DFT results

(110)-oriented Ti3O3N2 surface (Cmcm)
functional: r2SCAN meta-GGA
non-dissociative H2 adsorption energy with the r2SCAN functional: -0.11 eV

In4Sb2Se9 (P21/m)
functional: HSE06+D3
volume: 25.6 Å³ per atom

(102)-oriented Dy2SbSe surface (Pmmn)
functional: r²SCAN+rVV10
specific surface energy: 0.72 J m⁻²

SnCu8Ge7O8N8 (Cm), pH: 7
functional: a Pourbaix diagram (r²SCAN, with tabulated energies of ions and oxides)
thermodynamic driving force for aqueous decomposition at pH 7 and a potential of 1.23 V: 1.34 eV atom⁻¹
mole fraction of constituent elements other than O and H leached or evolved as gas at 1.23 V, pH 7: 62 %
volume ratio of oxygen-containing solid products to the parent phase at pH 7 and 1.23 V: 0.5

Ti2HfGe (Cmcm)
functional: r2SCAN meta-GGA
theoretical density: 8.14 g/cm³
decomposition energy (negative if stable): -1 meV atom⁻¹
cohesive energy per atom: 5.46 eV atom⁻¹
electronic DOS g(EF): 0.69 per eV per atom

Al2CoTa3C (Fd-3m)
functional: r2SCAN meta-GGA
formation energy per atom: -0.61 eV atom⁻¹

(031)-oriented Ga9Pd2Sr3 surface (Immm)
functional: r²SCAN+rVV10
specific surface energy: 1.02 J m⁻²

Ni3B (Pnma), interstitial Pd
functional: r2SCAN meta-GGA
remark: with one Ni atom pushed out of its site
volume occupied by a single inserted Pd atom: 19.0 Å³